Computed values

DFT-PBEsol gives Eu3Sn2Se2Te3 [C2/m] a lowest optical-branch frequency at the BZ center (negative for an imaginary mode) of 46.26 cm-1.
DFT-PBEsol predicts that CrCoCuSn [No. 129] has an enthalpy of formation of 0.13 eV atom⁻¹.
DFT-PBEsol gives Li2TlAsS4 [I-42m] (+1.5% biaxial strain in the (100) plane, other dimensions held) an absorption edge at α = 10 μm⁻¹ of 2.638 eV, a reflectance R at λ = 589 nm of 25.12 %, an index of refraction at 589 nm of 2.989, an optical constant k at λ = 589 nm of 0.234, an index of refraction at 193 nm of 1.642 and an optical constant k at λ = 193 nm of 2.029.
DFT-r2SCAN gives Li$_{6}$H$_{2}$ClF$_{3}$ [No. 8] a K$_{0}$ of 41 GPa.
DFT-HSE06 gives WIrNi$_{2}$Ge$_{2}$ [No. 99] a V/N of 13.2 Å³ per atom.
DFT-HSE06 predicts that CuGe2As3 [Cc] (at 1.5 GPa) has a calculated energy band gap of 0.24 eV.
DFT-HSE06 predicts that Pb$_{3}$Zn$_{2}$S$_{2}$Te$_{3}$ [No. 44] (lattice parameters set to Cd$_{3}$Zn$_{2}$S$_{2}$Te$_{3}$ values) has a calculated smallest direct gap of 0.531 eV.
PET-OMat-S (machine-learned potential) gives Zr$_{4}$MnPd$_{3}$ [No. 123] (remark: without LO-TO splitting) a highest-frequency Γ mode without LO–TO splitting of 229 cm-1.
DFT-HSE06 predicts that Cu$_{2}$CoSnS$_{4}$ [No. 42] has a calculated energy band gap of 1.09 eV.
rSCAN predicts that Rb$_{2}$SBr$_{4}$ [No. 139] has a harmonic mean of the directional hole effective masses of 6.559 m_e.
rev-vdW-DF2 gives HfMoWN$_{3}$ [No. 44] (external pressure of 7.5 GPa) an average DOS within approximately ±0.2 eV of the Fermi level of 0.507 states/eV per atom.
DFT-PBEsol predicts that ordered EuMg$_{0.25}$Zn$_{0.75}$Ge [No. 44] has a V/N of 21.6 Å³ per atom.
DFT-r2SCAN gives KMoOsO$_{6}$ [No. 149] (lattice parameters set to KCrOsO$_{6}$ values) (remark: doubtful: two programs disagree under PBEsol) a mean Mo-site bond distance (CN = 6) of 1.917 Å.
MS-PBEl gives Sc$_{4}$ZrFe$_{5}$ [No. 123] (external pressure of 4 GPa) a calculated energy band gap of 0.00 eV.
TM gives AlB2-type TiB$_{2}$ an enthalpy of formation of -1.14 eV atom⁻¹. Experimentally, it has a formation enthalpy of -323.8 kJ/mol (298 K).
SevenNet-0 (machine-learned potential) gives Ga$_{2}$AlNAs$_{2}$ [No. 156] an enthalpy of formation of -0.21 eV atom⁻¹.
DD-RSH-CAM predicts that C$_{7}$H$_{6}$N$_{4}$Se [No. 2] has a calculated energy band gap of 4.30 eV.
DFT-r2SCAN predicts that W$_{2}$CrMn$_{3}$ [No. 166] (remark: doubtful) has a lowest optical-branch frequency at the BZ center (negative for an imaginary mode) of 124.1 cm-1.
PET-OMAD-S (machine-learned potential) predicts that ordered Ga$_{0.5}$Al$_{0.5}$N [No. 156] (P3m1 ordered phase, 50% dissimilar pairs) has a V/N of 10.9 Å³ per atom.
DFT-HSE06 predicts that CaCo$_{2}$Ga$_{2}$ [No. 139] (lattice parameters set to CaCo$_{2}$Si$_{2}$ values) has a calculated energy band gap of 0.00 eV.
WC gives NbAg$_{4}$ [No. 166] an average DOS within approximately ±0.2 eV of the Fermi level of 0.527 states/eV per atom.
vdW-DF gives LiScHf$_{2}$O$_{6}$ [No. 146] a V/N of 12.3 Å³ per atom.
optB88-vdW gives PbSn$_{4}$HgSe$_{6}$ [No. 10] an enthalpy of formation of -0.51 eV atom⁻¹.
MS-PBEl predicts that CaMoMnP$_{2}$ [No. 119] has a total magnetic moment per atom of 0.54 Bohr magnetons per atom.
SevenNet-0 (machine-learned potential) gives Pt$_{3}$In [No. 139] (ε_[110] = +0.8%, uniaxial) (remark: doubtful: it relaxed to a cell whose proportions differ from the given one's by over 8%) a V/N of 16.8 Å³ per atom. Measurements on unstrained Pt3In (Pm-3m) find a volume of 15.86 Å³/atom (diffraction).
MACE-MPA-0 (machine-learned potential) gives CoCuAl$_{2}$ [No. 44] a lowest optical-branch frequency at the BZ center (negative for an imaginary mode) of 123.2 cm-1.
LDA+U gives BaFeSeO6 [C2] (spins up-up-down-down) (remark: doubtful) a relative energy ΔE (FM start = 0) of 49.16 meV per Fe atom.
DFT-HSE06 gives In3Ga3N5As [P3m1] a calculated energy band gap of 0.00 eV.
DFT-PBEsol predicts that CaNiSb$_{2}$ [No. 129] has a length of lattice vector a of 4.314 Å, a c-axis length of 9.643 Å, a density of 6.336 g/cm3 and an average distance from each atom to its closest neighbor of 2.817 Å.
r²SCAN+rVV10 predicts that Sc$_{4}$RuCu$_{2}$Zn [No. 166] has an enthalpy of formation of -0.42 eV atom⁻¹.
r²SCAN+D3(BJ) predicts that NaHSe [No. 129] has an absorption edge at α = 10 μm⁻¹ of 4.905 eV, a reflectance R at λ = 589 nm of 10.24 %, an index of refraction at 589 nm of 1.941, an optical constant k at λ = 589 nm of 0.000, an index of refraction at 193 nm of 3.064 and an optical constant k at λ = 193 nm of 1.134.
DFT-PBEsol predicts that GdCoPbSi2 [Aem2] (at 10 GPa) has a largest Gd–ligand distance in the first coordination shell of 3.353 Å and a ΔV/V$_{0}$ of -8.112 %.